Simulation summary

Task: estimate the PBEsol result for VMoRh₁₀ (Imm2).
Answer: mass density 12.02 g/cm3, mean distance to the closest neighbouring atom 2.640 Å, lattice parameter a 8.095 Å, b-axis length 8.582 Å, cell parameter along the c axis 4.675 Å and average distance from the Mo site to its 12 nearest neighbors 2.684 Å

Task: estimate the r2SCAN result for BaZn₂Si (Pmmn).
Answer: mass density 5.511 g/cm3, mean distance to the closest neighbouring atom 2.753 Å, lattice parameter a 4.368 Å, b-axis length 5.709 Å, cell parameter along the c axis 7.158 Å and minimum pair distance r_min around Zn sites 2.566 Å

Q: What does r2SCAN give for ZnMoN2 (P-3m1)?
A: The mass density is 7.787 g/cm3, the mean distance to the closest neighbouring atom is 2.091 Å, the lattice parameter a is 2.920 Å and the cell parameter along the c axis is 21.88 Å.

Task: estimate the PBEsol result for UCoSn₅ (P4/mmm).
Answer: mass density 9.678 g/cm3, mean distance to the closest neighbouring atom 2.822 Å, lattice parameter a 4.482 Å, cell parameter along the c axis 7.607 Å and average distance from the Co site to its 8 nearest neighbors 2.683 Å

Task: estimate the HSE06 result for LiBaAgHfS₄ (P4̄2c).
Answer: mass density 4.728 g/cm3, mean distance to the closest neighbouring atom 2.533 Å, lattice parameter a 6.840 Å, cell parameter along the c axis 8.389 Å and average distance from the Li site to its 4 nearest neighbors 2.509 Å

Task: estimate the HSE06+D3 result for Ge₂H₆O₂Te (Cmcm).
Answer: mass density 3.145 g/cm3, mean distance to the closest neighbouring atom 1.596 Å, lattice parameter a 7.545 Å, b-axis length 9.692 Å, cell parameter along the c axis 8.981 Å and average distance from the Te site to its 2 nearest neighbors 1.817 Å

Q: What does PBEsol give for HfZr2VN4 (C2)?
A: The mass density is 8.815 g/cm3, the mean distance to the closest neighbouring atom is 2.186 Å, the lattice parameter a is 6.300 Å, the b-axis length is 12.53 Å, the cell parameter along the c axis is 5.465 Å and the lattice angle β of the conventional cell is 125.2 deg.

Task: estimate the r2SCAN+D3(BJ) result for ZrTe₂ (R3̄m).
Answer: mass density 6.114 g/cm3, mean distance to the closest neighbouring atom 2.903 Å, lattice parameter a 3.983 Å, cell parameter along the c axis 41.10 Å and average distance from the Te site to its 3 nearest neighbors 2.903 Å
In experiments on ZrTe2 (P-3m1), the density is 6.38 g/cm³.

Q: What does PBEsol give for PdCuSn (P4/nmm)?
A: The mass density is 9.750 g/cm3, the mean distance to the closest neighbouring atom is 2.671 Å, the lattice parameter a is 3.878 Å, the cell parameter along the c axis is 6.539 Å and the average distance from the Cu site to its 12 nearest neighbors is 2.731 Å.

Q: What does r2SCAN+D3(BJ) give for WSnS₄ (P6̄m2)?
A: The mass density is 5.942 g/cm3, the mean distance to the closest neighbouring atom is 2.495 Å, the lattice parameter a is 3.367 Å, the cell parameter along the c axis is 12.26 Å and the average distance from the Sn site to its 6 nearest neighbors is 2.535 Å.

Q: What does r2SCAN give for Cd₄Mg₃S₂Se₅ (R3m)?
A: The mass density is 5.506 g/cm3, the mean distance to the closest neighbouring atom is 2.747 Å, the lattice parameter a is 3.905 Å, the cell parameter along the c axis is 67.24 Å and the average distance from the Mg site to its 6 nearest neighbors is 2.707 Å.

Task: estimate the r2SCAN result for Ag₂ZnSnS₃Te (Cm) (ordering with Cm symmetry, 50% of pairs unlike).
Answer: mass density 5.189 g/cm3, mean distance to the closest neighbouring atom 2.452 Å, lattice parameter a 20.46 Å, b-axis length 7.906 Å, cell parameter along the c axis 7.421 Å and lattice angle β of the conventional cell 93.80 deg

Q: What does r2SCAN give for YCo₂Ge₂ (I4/mmm)?
A: The mass density is 7.532 g/cm3, the mean distance to the closest neighbouring atom is 2.463 Å, the lattice parameter a is 3.923 Å, the cell parameter along the c axis is 10.08 Å and the average distance from the Co site to its 4 nearest neighbors is 2.313 Å.
As measured, it has a = 3.97, c = 10.06 Å (ThCr2Si2-type tetragonal, 300 K, powder x-ray diffraction).

Task: estimate the HSE06 result for Sr₂LuNbO₆ (C2/m).
Answer: mass density 6.471 g/cm3, mean distance to the closest neighbouring atom 2.110 Å, lattice parameter a 9.994 Å, b-axis length 5.809 Å, cell parameter along the c axis 5.831 Å and lattice angle β of the conventional cell 125.2 deg

Task: estimate the r2SCAN+D3(BJ) result for C₄N₅Se₃ (P1̄).
Answer: mass density 3.369 g/cm3, mean distance to the closest neighbouring atom 1.475 Å, lattice parameter a 4.269 Å, b-axis length 8.585 Å, cell parameter along the c axis 10.14 Å and average distance from the Se site to its 2 nearest neighbors 1.819 Å

Task: estimate the r2SCAN result for In₂Al₄N₃Sb₃ (Cm).
Answer: mass density 4.872 g/cm3, mean distance to the closest neighbouring atom 2.200 Å, lattice parameter a 16.58 Å, b-axis length 3.327 Å, cell parameter along the c axis 9.445 Å and lattice angle β of the conventional cell 103.0 deg

Task: estimate the rev-vdW-DF2 result for V₂RhS₄Se₂ (P3m1).
Answer: mass density 4.919 g/cm3, mean distance to the closest neighbouring atom 2.403 Å, lattice parameter a 3.209 Å, cell parameter along the c axis 18.59 Å and average distance from the Rh site to its 6 nearest neighbors 2.521 Å

Task: estimate the r2SCAN result for Cs2Cu2ZrTe4 (C2).
Answer: mass density 5.278 g/cm3, mean distance to the closest neighbouring atom 2.905 Å, lattice parameter a 12.63 Å, b-axis length 12.62 Å, cell parameter along the c axis 8.478 Å and lattice angle β of the conventional cell 112.1 deg

Task: estimate the r2SCAN+rVV10 result for TiMoSeTe₃ (P6̄m2).
Answer: mass density 6.623 g/cm3, mean distance to the closest neighbouring atom 2.702 Å, lattice parameter a 3.582 Å, cell parameter along the c axis 27.32 Å and average distance from the Ti site to its 6 nearest neighbors 2.675 Å

Q: What does r2SCAN give for CdZn5Ga4 (R-3m)?
A: The mass density is 7.210 g/cm3, the mean distance to the closest neighbouring atom is 2.686 Å, the lattice parameter a is 3.051 Å, the cell parameter along the c axis is 61.56 Å and the average distance from the Cd site to its 12 nearest neighbors is 2.947 Å.

Q: What does r2SCAN+D3(BJ) give for C₈H₁₈N₂Te₄ (C2/m)?
A: The mass density is 2.390 g/cm3, the mean distance to the closest neighbouring atom is 1.229 Å, the lattice parameter a is 17.19 Å, the b-axis length is 7.196 Å, the cell parameter along the c axis is 7.425 Å and the lattice angle β of the conventional cell is 99.08 deg.

Q: What does r2SCAN give for Au₂CuP (P4/mmm)?
A: The mass density is 12.98 g/cm3, the mean distance to the closest neighbouring atom is 2.740 Å, the lattice parameter a is 3.352 Å, the cell parameter along the c axis is 5.558 Å and the average distance from the P site to its 14 nearest neighbors is 2.932 Å.

Task: estimate the r2SCAN result for WSi₃C₄ (R3m).
Answer: mass density 5.974 g/cm3, mean distance to the closest neighbouring atom 1.904 Å, lattice parameter a 3.093 Å, cell parameter along the c axis 31.82 Å and average distance from the W site to its 4 nearest neighbors 2.047 Å

Task: estimate the r2SCAN result for Hg4CdS3Se2 (R3m).
Answer: mass density 8.800 g/cm3, mean distance to the closest neighbouring atom 2.779 Å, lattice parameter a 3.960 Å, cell parameter along the c axis 48.74 Å and average distance from the Hg site to its 6 nearest neighbors 2.810 Å

Q: What does PBEsol give for Hg₂SnBi₅ (Cm)?
A: The mass density is 11.28 g/cm3, the mean distance to the closest neighbouring atom is 3.111 Å, the lattice parameter a is 9.651 Å, the b-axis length is 8.796 Å, the cell parameter along the c axis is 7.006 Å and the lattice angle β of the conventional cell is 129.2 deg.

Task: estimate the HSE06 result for GeSiO₃ (Pm3̄m).
Answer: mass density 5.433 g/cm3, mean distance to the closest neighbouring atom 1.932 Å, lattice parameter a 3.569 Å and average distance from the Si site to its 6 nearest neighbors 1.784 Å

Task: estimate the r2SCAN result for In2VAsO8 (I-4).
Answer: mass density 6.109 g/cm3, mean distance to the closest neighbouring atom 1.806 Å, lattice parameter a 4.883 Å, cell parameter along the c axis 11.03 Å and average distance from the In site to its 8 nearest neighbors 2.287 Å

Q: What does HSE06 give for PbSnTe2 (P4/mmm)?
A: The mass density is 7.232 g/cm3 and the mean distance to the closest neighbouring atom is 3.217 Å.

Q: What does r2SCAN give for Pt₃Cu₅ (I4̄m2)?
A: The mass density is 14.35 g/cm3, the mean distance to the closest neighbouring atom is 2.602 Å, the lattice parameter a is 3.722 Å, the cell parameter along the c axis is 15.09 Å and the average distance from the Cu site to its 12 nearest neighbors is 2.638 Å.

Q: What does r2SCAN give for W₂S₂TeSe (Imm2)?
A: The mass density is 8.327 g/cm3, the mean distance to the closest neighbouring atom is 2.487 Å, the lattice parameter a is 6.919 Å, the b-axis length is 7.243 Å, the cell parameter along the c axis is 10.16 Å and the mean distance between the W site and its first-shell neighbors is 2.594 Å.

Task: estimate the r2SCAN+D3(BJ) result for NbSn₂S₂Se₄ (P3m1).
Answer: mass density 5.501 g/cm3, mean distance to the closest neighbouring atom 2.655 Å, lattice parameter a 3.603 Å, cell parameter along the c axis 19.07 Å and average distance from the Sn site to its 6 nearest neighbors 2.711 Å

Q: What does r2SCAN+D3(BJ) give for TiPt₂S₄Te₂ (C2/m)?
A: The mass density is 6.810 g/cm3, the mean distance to the closest neighbouring atom is 2.463 Å, the lattice parameter a is 18.39 Å, the b-axis length is 3.560 Å, the cell parameter along the c axis is 6.147 Å and the lattice angle β of the conventional cell is 95.64 deg.